K2CrO4 (Pnma) by r2SCAN+rVV10 => a 7.587 Å, unit-cell edge length b 5.771 Å, cell parameter along the c axis 10.234 Å [measured: a = 5.92 Å (oP28, on the paper's own axes)]
YbP (Fm-3m) by vdW-DF-cx => a 5.543 Å [measured: a = 5.554 Å (NaCl type)]
claudetite (As<sub>2</sub>O<sub>3</sub>) by DFT (LDA) => a 4.401 Å, unit-cell edge length b 12.399 Å, cell parameter along the c axis 6.480 Å, beta 126.22 ° [measured: a = 4.546, b = 13.001 Å (X-ray diffraction, on the paper's own axes)]
Ti<sub>3</sub>O<sub>7</sub>H<sub>2</sub> (#12) by r2SCAN0 => a 16.058 Å, unit-cell edge length b 3.712 Å, cell parameter along the c axis 9.359 Å, beta 99.05 °
P2Se5 (P21/c) by vdW-DF2 => a 7.248 Å, unit-cell edge length b 21.291 Å, cell parameter along the c axis 6.121 Å, beta 114.02 °
GaMo4S8 (F-43m) by RPBE => a 9.913 Å [measured: a = 9.73 Å (single crystal, X-ray diffraction)]
Ag<sub>5</sub>CsTe<sub>3</sub> (#136) by optB86b-vdW => a 14.616 Å, cell parameter along the c axis 4.551 Å [measured: a = 14.67, c = 4.6 Å]
Pd2MnSn (Fm-3m) by DFT (LDA) => a 6.251 Å [measured: a = 6.38 Å (L21, 298 K)]
Tb<sub>2</sub>Ba<sub>3</sub>P<sub>4</sub>S<sub>16</sub> (#60) by vdW-DF-cx => a 18.940 Å, unit-cell edge length b 10.189 Å, cell parameter along the c axis 12.545 Å [measured: a = 19.113, b = 10.261, c = 12.616 Å (293 K, diffraction, on the paper's own axes)]
VCu<sub>2</sub>RbS<sub>4</sub> (#40) by r2SCAN+D4 => a 7.331 Å, unit-cell edge length b 18.199 Å, cell parameter along the c axis 5.370 Å [measured: a = 7.382, b = 18.187, c = 5.413 Å (293 K, diffraction, on the paper's own axes)]
BaTe4O9 (C2/c) by r2SCAN+rVV10 => a 19.352 Å, unit-cell edge length b 4.494 Å, cell parameter along the c axis 23.175 Å, beta 113.22 °
karrooite (MgTi2O5) (Cmcm) by DFT-PBEsol => a 3.724 Å, unit-cell edge length b 9.713 Å, cell parameter along the c axis 9.994 Å [measured: a = 3.739, b = 9.719, c = 10.016 Å (powder XRD, on the paper's own axes)]